Task: estimate the DFT (r2SCAN) result for BaSi$_6$ON$_8$ (Imm2).
Answer: volume 11.9 Å³ per atom

Task: estimate the DFT (r2SCAN) result for HfPdCu (I4mm).
Answer: volume 15.9 Å³ per atom

Task: estimate the DFT (r2SCAN) result for BaAu$_4$Ga$_4$ (I4/m).
Answer: volume 21.5 Å³ per atom

Q: What does r2SCAN+rVV10 give for warwickite MgGaO(BO$_3$)?
A: The volume is 9.3 Å³ per atom.

Task: estimate the DFT (r2SCAN) result for CuAs (P6$_3$/mmc).
Answer: volume 15.8 Å³ per atom

Q: What does DFT (r2SCAN) give for NbW$_2$C$_2$ (R$\bar{3}$m)?
A: The volume is 12.0 Å³ per atom.

Q: What does r2SCAN+rVV10 give for Cu2SnTeSe2 (Cmc21)?
A: The volume is 24.6 Å³ per atom.

Task: estimate the r2SCAN+rVV10 result for CaPd$_6$Sn$_4$ (R$\bar{3}$m).
Answer: volume 18.4 Å³ per atom

Task: estimate the DFT (r2SCAN) result for KMgAs (P4/nmm).
Answer: volume 26.8 Å³ per atom

Task: estimate the DFT (r2SCAN) result for KC$_2$O$_2$N$_5$ (P2$_1$/c).
Answer: volume 13.5 Å³ per atom

Q: What does DFT (r2SCAN) give for V6MnGa (P4/mmm)?
A: The volume is 13.2 Å³ per atom.

Q: What does DFT (r2SCAN) give for Ca$_3$Ga$_4$ (Immm)?
A: The volume is 24.7 Å³ per atom.

Task: estimate the DFT (r2SCAN) result for Na3B7O12 (P-1).
Answer: volume 10.6 Å³ per atom
Measurements on it find a volume of 10.55 Å³/atom (diffraction).

Task: estimate the DFT (r2SCAN) result for CuCrHfSe$_4$ (Imma).
Answer: volume 21.7 Å³ per atom

Task: estimate the DFT (r2SCAN) result for AcPtAl (P2$_1$3).
Answer: volume 25.7 Å³ per atom

Task: estimate the DFT (r2SCAN) result for K2BeSnTe4 (I-42m).
Answer: volume 32.7 Å³ per atom